Simulation summary

PBEsol run on La2NiSb2 in P6_3/mmc finished: shear modulus = 33 GPa, Young's modulus = 87 GPa
band alignment in G0W0 (on r2SCAN's bands) run on (110)-oriented In2Ti2O7 surface in C2/m (remark: about 0.6 eV more on a face of like energy) finished: margin for making hydrogen at pH 7 by G0W0 = 0.47 eV, limiting margin for splitting neutral water by G0W0 at the most stable face = 0.47 eV
r2SCAN+rVV10 run on Rb2In7Bi in P4mm finished: volume = 31.8 Å³/atom
r2SCAN run on (100)-oriented LuNiGa surface in Pnma, nonmagnetic calculation finished: surface energy = 1.63 J/m2
r2SCAN run on (211)-oriented Nb2FeB2 surface in P4/mbm finished: surface energy = 3.20 J/m2
r2SCAN run on CoSbS (cobalt antimony sulfide) in P2_13 finished: volume = 16.5 Å³/atom [measured: CoSbS (Pmn21): volume 17.15 Å³/atom (diffraction)]
the study of adsorption in HSE06+D4 (starting from r2SCAN's structures) run on YTh3As4 in Pm-3m, (100) surface finished: adsorption energy of H by HSE06+D4 = 0.04 eV, adsorption energy of N by HSE06+D4 = -0.38 eV, adsorption energy of H less that of N by HSE06+D4 = 0.41 eV
r2SCAN with independent particles and HSE06's gap, at long wavelengths run on RbBaTaS4 in Pnma, gap: HSE06, wavelength: 589, thickness: 500 finished: long-wave refractive index by independent particles = 2.16, long-wave birefringence by independent particles = 0.017
r2SCAN+rVV10 run on (01-15)-oriented AuScS2 surface in R-3m finished: surface energy = 0.68 J/m2
the study of a defect (r2SCAN, against HSE06's band edges) run on Y3InO6 in R-3, H interstitial finished: defect's formation energy in mid-gap, under the growth that favours it = 0.86 eV
r2SCAN run on Hf8RuTe6 in Pmmn finished: bulk modulus = 65 GPa
PBEsol run on Ba2Pb(AsO4)2 in R-3m finished: bulk modulus = 81 GPa